Compound & Symmetry & Method & Bulk modulus [GPa] & experiment \\
\hline
KBiGeS4 & P21/c & r²SCAN+rVV10 & 22.0 & - \\
TaSbO$_4$ & Pnna, orthorhombic & r²SCAN & 102 & - \\
calcite-type aluminum orthoborate & R$\bar{3}$c, rhombohedral & r²SCAN & 221 & bulk modulus 207.2 GPa (synchrotron powder XRD in a diamond anvil cell at room temperature) \\
intermetallic Ta$_3$V$_2$W$_3$ & Immm, orthorhombic & r²SCAN & 219 & - \\
Sc$_5$CSe$_4$ & I4/m, tetragonal & r²SCAN & 75.2 & - \\
Ba3Y2F12 & P4/mbm & r²SCAN & 60.4 & - \\
germanium monoxide & Pca2$_1$, orthorhombic & r²SCAN+rVV10 & 21.4 & - \\
AgP$_4$N$_7$ & Pmn2$_1$, orthorhombic & r²SCAN & 113 & - \\